First-principles data

orthorhombic magnesium technetium boride (MgTcB4) (No. 65) / time-dependent LDA / energy loss at the strongest EEL peak by time-dependent density functional theory: 21.9 eV
tetragonal thallium tin telluride (Tl2SnTe5) (No. 140) / DFT-HSE06 / calculated lowest direct bandgap: 0.32 eV
Sr3Ge3H2 (C2/m) / r2SCAN+rVV10, from the Fermi surface / mean plasma frequency: 1.89 eV
rhombohedral Ca2TiGeO6 (No. 148) / DFT-PBEsol / density: 4.59 g cm⁻³
trigonal Ti3C2Cl2 (No. 164) / r2SCAN+rVV10 / smallest eigenvalue of the plasma frequency tensor: 0.34 eV
hexagonal ordered Ba0.5Sr0.5Hg2 (No. 191) / DFT-r2SCAN / net spin moment: 0.00 μB/atom
tetragonal intermetallic Li4TiAl2 (No. 139) / DFT-PBEsol / logarithmic average phonon frequency ω_log: 22.8 meV / twice the first moment of the Eliashberg function α²F(ω): 253 meV²
monoclinic chlorate of potash (No. 11) / DFT-HSE06 (remark: without LO-TO splitting) / highest optical phonon frequency at Γ: 1035 cm^-1; vs experiment: highest zone-centre phonon 982 cm⁻¹ (Raman)
tetragonal copper zinc aluminum antimonide (CuZnAl3Sb4) (No. 111) / DFT-HSE06 / calculated electronic band gap: 0.00 eV
monoclinic MgSn2Br4Cl2 (No. 12) / r2SCAN+rVV10 / formation enthalpy: -1.21 eV atom⁻¹
hexagonal intermetallic LiAuSn (No. 194) / r2SCAN+rVV10, for the best-conducting or the mean polarisation / first plasmon energy Ep (best-conducting or mean polarisation): 9.79 eV
La2MgZrO6 (P21/c) / DD-r2SCANH with spin-orbit coupling / smallest vertical gap relative to the band gap Eg, both from DD-r2SCANH: 0.00 eV